Computed values

1. SnH₃CPO₃ (P2₁/c): r2SCAN+rVV10 theoretical band-gap energy 4.13 eV
2. BaAg8Cd3Zn12Ga8S32 (P1): r2SCANh theoretical band-gap energy 2.67 eV
3. CaSnGeO₅ (C2/c): HSE06 theoretical band-gap energy 4.50 eV
4. YbRe₃O₁₂ (P6₃/m): HSE06 theoretical band-gap energy 4.50 eV
5. Ca₃Mg₅Si₈O₂₄ (P1): HSE06 theoretical band-gap energy 6.77 eV
6. zinc blende AlSb: r2SCAN+rVV10 theoretical band-gap energy 1.44 eV; vs lab value: band gap = 1.6 eV
7. LiHgAsO₄ (I4̄): TASK theoretical band-gap energy 3.00 eV
8. SrSeO₃ (P2₁/m): HSE06 theoretical band-gap energy 5.22 eV
9. InB₃O₆ (Ibam): HSE06 theoretical band-gap energy 4.23 eV
10. MgTeO₄ (P2/c): DD-RSH-CAM with spin-orbit coupling theoretical band-gap energy 5.33 eV
11. Ti₃Sn₂O₁₀ (Cmm2): DD-r2SCANH with spin-orbit coupling theoretical band-gap energy 3.83 eV
12. Al₂GeTe (I4̄2d): HSE06 theoretical band-gap energy 1.63 eV
13. PtAsS (P2₁3): HSE06 theoretical band-gap energy 0.00 eV
14. YSb₃Te₆ (P2₁/m): r2SCAN+rVV10 theoretical band-gap energy 0.48 eV
15. CsNa₅Bi₂ (P3m1): r2SCAN+rVV10 theoretical band-gap energy 0.00 eV
16. orthorhombic antiperovskite Ca₃AsN: HSE06 theoretical band-gap energy 1.68 eV
17. Rb₃BAs₂ (C2/c): HSE06 theoretical band-gap energy 2.02 eV
18. Lu₂₄YCu₂₃O₇₂ (P1̄): r2SCAN+U theoretical band-gap energy 0.29 eV
19. Li₃As (P6₃/mmc): HSE06 theoretical band-gap energy 1.18 eV
20. YSc2N3 (P-3m1): HSE06 theoretical band-gap energy 0.90 eV
21. Sn₂O₃ (P2₁/c): r2SCAN theoretical band-gap energy 2.12 eV
22. Hg4CdSe4S (I-4m2): r2SCAN+rVV10 theoretical band-gap energy 0.00 eV
23. TmCuS₂ (Pnma): r2SCAN+rVV10 (remark: 4f levels left out) theoretical band-gap energy 1.90 eV
24. HgGa₂Te₂ (R3̄m): rev-vdW-DF2 theoretical band-gap energy 0.22 eV